{"compound": "BaNi2Sb2", "space_group": "C2/m, no. 12", "method": "r2SCAN+rVV10", "average volume per atom [A^3/atom]": 22.7}
{"compound": "Ba2Rh2In", "space_group": "C2/c, no. 15", "method": "r2SCAN+rVV10", "average volume per atom [A^3/atom]": 26.4}
{"compound": "Li2CdSiSe4", "space_group": "I-42m, no. 121", "method": "r2SCAN+rVV10", "average volume per atom [A^3/atom]": 23.5}
{"compound": "Na6MgCl8", "space_group": "Fm-3m", "method": "r2SCAN+rVV10", "average volume per atom [A^3/atom]": 22.6}
{"compound": "Pd7SnSb2", "space_group": "I4/mmm", "method": "r2SCAN", "average volume per atom [A^3/atom]": 17.9}
{"compound": "IrB26N27", "space_group": "Cm", "method": "r2SCAN+rVV10", "average volume per atom [A^3/atom]": 8.8}
{"compound": "wolframite-type ferric vanadate", "method": "HSE06", "average volume per atom [A^3/atom]": 9.8, "expt.": "FeVO4 (Cmcm): volume = 11.86 Å³/atom (diffraction)"}
{"compound": "NaReO4", "space_group": "I41/a", "method": "r2SCAN", "average volume per atom [A^3/atom]": 13.8}